Task: estimate the DFT (r2SCAN) result for intermetallic Hf2OsIr [No. 225] (no spin).
Answer: mean atomic volume 17.2 A^3/atom

Task: estimate the DFT (r2SCAN) result for iron iridium phosphide (Fe4IrP) [No. 164].
Answer: magnetic moment 1.84 μ_B/atom

Q: What does r²SCAN fit to orders, mean field give for VCaHO2 [No. 140]?
A: The Néel temperature in the mean-field approximation from a fit to the energies of magnetic configurations is 733 K.

Q: What does DFT (r2SCAN) give for intermetallic LiPd2Sn [No. 225]?
A: The mass density is 9.02 g/cm3, the cohesive energy per atom is 3.90 eV per atom and the DOS at the Fermi level is 0.37 per eV per atom.

Task: estimate the PBE0 result for tetragonal yttrium oxide fluoride.
Answer: calculated band gap 7.42 eV
As measured, YOF (R-3m) has a band gap of 7.2 eV (powder).

Task: estimate the r²SCAN linear response result for VRuO2F6 [No. 7] (transition: Néel).
Answer: Curie-Weiss temperature from linear response -607 K

Q: What does DFT (r2SCAN) give for sodium cerium fluoride (Na2CeF6) [No. 150]?
A: The magnetic moment is 0.00 μ_B/atom.

Task: estimate the DFT (PBE) result for intermetallic Y3Mg13 [No. 229].
Answer: mass density 2.42 g/cm3, E_hull (compound itself excluded from the hull) 27 meV atom⁻¹, cohesive energy per atom 2.04 eV per atom and DOS at the Fermi level 0.80 per eV per atom

Task: estimate the r²SCAN+rVV10 result for NaIO3 [Pnma].
Answer: mean atomic volume 14.3 A^3/atom
As measured, NaIO3 (Pnma) has a volume of 14.94 Å³/atom (diffraction).

Task: estimate the r²SCAN+rVV10 result for TmTl3TeSe5 [No. 8].
Answer: B0 33 GPa

Task: estimate the DFT (LDA) result for ordered CuTe0.5S1.5 [No. 8] (compare: mixture).
Answer: V_LDA 18.27 A^3/atom and LDA-calculated formation enthalpy ΔHf at 0 K -0.139 eV per atom

Q: What does r²SCAN+U give for cesium lithium manganese oxide (CsLiMnO3) [No. 63]?
A: The calculated band gap is 2.53 eV.